First-principles data

Ca5Fe4NO13 (Pm, monoclinic) by r2SCAN → magnetization M 0.03 μB per atom
Cd3MnTe4 (Pmm2, orthorhombic), +4.5% (001) biaxial strain by LDA → magnetization M 0.00 μB per atom
Mn2AlAs3 (P-6m2, hexagonal) by PBEsol → magnetization M 0.95 μB per atom
LuVIn (Fmm2), +1.5% biaxial strain in the (010) plane by LDA → magnetization M 0.00 μB per atom
YPbCo3O7 (Cm, monoclinic) by PBE+U → magnetization M 0.00 μB per atom
HgMnS2 (P3m1, trigonal) by PBEsol → magnetization M 1.25 μB per atom
NiPtCu (P3m1, trigonal) by PBEsol → magnetization M 0.19 μB per atom
LiVSSe (Cm, monoclinic) by PBEsol → magnetization M 0.00 μB per atom
D019 Fe3Sn, -0.5% (0001) biaxial strain by PBE → magnetization M 1.72 μB per atom [expt.: Fe3Sn (P63/mmc): net moment = 1.7 μB/atom (at 2 K, by SQUID magnetometry, on a single crystal)]
Cd2Mn2Nb2O9 (P-3c1, trigonal) by r2SCAN → magnetization M 0.00 μB per atom
Na2CoGaF7 (Imma, orthorhombic) by r2SCAN → magnetization M 0.27 μB per atom
cesium manganese iodide (CsMnI3) (P63/mmc, hexagonal), +3% (0001) biaxial strain by LDA → magnetization M 0.00 μB per atom